First-principles data

We ran PET-OMat-S (machine-learned potential) on CdPbTe2 (R-3m) (+1.5% biaxial strain in (0001), no Poisson relaxation) and found that its elastic strain energy is 4.084 meV/atom and its ⟨σ_∥⟩ (tension positive) is 1.300 GPa.

When Zn4Se3O (Cm) (keeping the Zn4S3O lattice) is calculated with DFT (PBEsol), the average nearest-neighbor distance is 2.145 angstrom and the mean Se-site bond distance (CN = 4) is 2.350 angstrom.

When Ba2SrHf3O9 (P4/mmm) is calculated with DFT (PBE), the conduction-band effective mass is 0.48 m_0.

When Sc4AlGaN6 (C2/m) (+2.4% biaxial strain in the (001) plane) is calculated with DFT (PBEsol), the conduction-band effective mass is 0.35 m_0.

When Mg3H4O5 (P-3m1) is calculated with r2SCAN+D4, the cell volume per atom is 8.1 Å³/atom.

When D03 GaMn3 (+1.5% axial strain in the [110] direction) is calculated with MACE-MPA-0 (machine-learned potential), the elastic strain energy is 1.258 meV/atom and the uniaxial stress (+ tensile, − compressive) is 2.257 GPa.

When alpha-NaFeO2 (R-3m) is calculated with DFT (PBEsol) (remark: not the ground state), the net magnetic moment μ is 1.18 μ_B/atom. As measured, it has a saturation moment per atom of 1.25 μB (in a saturating field, pulsed-field magnetization to 25 T).

We ran DFT (PBEsol) on NbTiHf2N4 (Cmmm) (+1% biaxial strain in (001), no Poisson relaxation) and found that its near-Fermi-level density of states (DOS, window half-width ≈ 0.2 eV) is 0.408 states/eV per atom, its elastic strain energy is 4.383 meV/atom and its ⟨σ_∥⟩ (tension positive) is 6.814 GPa.

When GaAlN2 (P3m1) is calculated with DFT-LDA, the cell volume per atom is 10.7 Å³/atom.

We ran PET-OMat-S (machine-learned potential) on Ba4OBr6 (P6_3mc) (uniaxially strained by -2.25% along [0001], zero transverse strain) and found that its elastic strain energy is 2.027 meV/atom and its uniaxial stress (+ tensile, − compressive) is -0.823 GPa.

We ran PET-OMat-S (machine-learned potential) on PdCo2Fe3 (P4/mmm) and found that its arithmetic mean of the Voigt and Reuss shear moduli is 68.66 GPa, its polycrystalline Young's modulus (Hill) is 182.0 GPa, its c11 is 231.9 GPa, its c12 is 126.8 GPa, its c13 is 152.3 GPa and its c33 is 239.0 GPa.

We ran DFT (PBEsol) on In2GeGa2Te5 (R3m) ((0001) in-plane biaxial strain of -1.5%) and found that its relative change in the (0001) interplanar spacing is 1.759 %.